First-principles data

Compound & Symmetry & Case & Functional & Remark & Result & observed \\
\hline
ZrSi₂O₆ & C2, monoclinic & -1% uniaxial strain along [100] & PBE & - & electron effective mass m* 0.61 mₑ & - \\
In3GaN4 & Pm & +3% uniaxial strain along [010] & MACE-MPA-0 (machine-learned potential) & - & volume 15.1 Å³/atom & - \\
inverse perovskite Sc₃AlN & - & on the lattice of Sc3InN & r2SCAN & - & Hill-averaged Poisson ratio 0.170; aggregate compressional wave velocity VP 8.059 km/s; polycrystalline shear wave velocity 5.082 km/s; Debye temperature from elastic wave velocities 637.9 K & - \\
Ag₃Cu₃Sn₂ & Amm2, orthorhombic & -0.8% biaxial strain in the (001) plane & PET-OMat-S (machine-learned potential) & - & volume 17.1 Å³/atom & - \\
Ga5AlN6 & Cm & - & PET-OMat-S (machine-learned potential) & - & volume 11.6 Å³/atom & - \\
RbAlO2 & Fd-3m & +3% biaxial strain in the (110) plane & PET-OMAD-S (machine-learned potential) & - & volume 17.0 Å³/atom & unstrained RbAlO2 (Fd-3m): volume = 15.47 Å³/atom (diffraction) \\
Hf2Si2PBr & P4mm & - & PBE & without LO-TO splitting & highest-frequency Γ mode without LO–TO splitting 330 cm-1 & - \\
SnGeSi₄O₁₂ & C2, monoclinic & - & PBE & - & volume 14.2 Å³/atom & - \\
w-BN & P6₃mc, hexagonal & +2% uniaxial strain along [11-20] & non-SCC DFTB (tight binding) & - & strain energy 5.044 meV atom⁻¹; σ (uniaxial, tension positive) 12.29 GPa & - \\
InGaSb2 & P3m1 & +1.5% shear strain between [11-20] and [1-100] & HSE06 & doubtful: the step to a band edge, which was taken from another method's bands, may not hold here & computed band gap 0.00 eV & unstrained Ga0.5In0.5Sb (alloy, F-43m): band gap = 0.34 eV \\
EuFe₂PAs & I4mm, tetragonal & - & SevenNet-0 (machine-learned potential) & - & compression modulus 68 GPa & - \\
Li2CdSiSe4 & I-4 & - & HSE06@PBE & - & computed band gap 3.38 eV & - \\
alpha-PbO2-type SnO2 & Pbcn & - & r2SCAN & - & volume 11.9 Å³/atom & SnO2 (P42/mnm): volume = 11.91 Å³/atom (diffraction) \\
Hf₂Si₃C₃Sn₂ & R3m, rhombohedral & on the lattice of Ge2Si3C3Sn2 & PBEsol & - & electronic DOS in a window of about ±0.2 eV centered on the Fermi energy 0.271 states/eV per atom & - \\
NiAgSnSb & Pmn2₁, orthorhombic & - & LDA & - & electronic DOS in a window of about ±0.2 eV centered on the Fermi energy 0.531 states/eV per atom & - \\
L10 TiGa & P4/mmm, tetragonal & - & SevenNet-0 (machine-learned potential) & without LO-TO splitting & highest-frequency Γ mode without LO–TO splitting 205 cm-1 & - \\